Computed values

- Zr5Mo2 (I4/mmm): PET-OMAD-S (machine-learned potential) (remark: without LO-TO splitting) maximum zone-center phonon frequency (no LO-TO splitting) 202 1/cm
- ICl3 (P-1), under 6 GPa: PET-OMAD-S+D3(BJ) (machine-learned potential) cell volume per atom 22.3 A^3/atom [experimental value: ICl3 (P-1) at ambient pressure: volume 29.24 Å³/atom (123 K, diffraction)]
- BaIr2Cd (R-3m): HSE (remark: doubtful) average vF 6.823 10⁵ m/s
- ordered Mg0.25Zn0.75O (R-3m): PET-OMat-S (machine-learned potential) direction-averaged lattice contribution to the thermal conductivity at room temperature 4.063 W/m·K, phonon thermal conductivity perpendicular to the c-axis at room temperature 4.635 W/m·K, c-axis lattice thermal conductivity at room temperature 2.919 W/m·K, lattice thermal conductivity (κxx + κyy + κzz)/3 at room temperature with one isotope per element 4.102 W/m·K
- MnOsAl (P4/nmm), +1% uniaxial strain along [100]: HSE minimum optical phonon frequency ω_min at the Γ point (imaginary modes negative) 126.3 1/cm
- BeCd2Hg2Se5 (I-4m2): r²SCAN cell volume per atom 26.5 A^3/atom
- Hf6PtAl2 (P-62m): rVV10 cell volume per atom 20.5 A^3/atom
- Co2SiGe2 (P-3m1): HISS density of states N(E) averaged over approximately EF ± 0.2 eV 0.225 states/eV per atom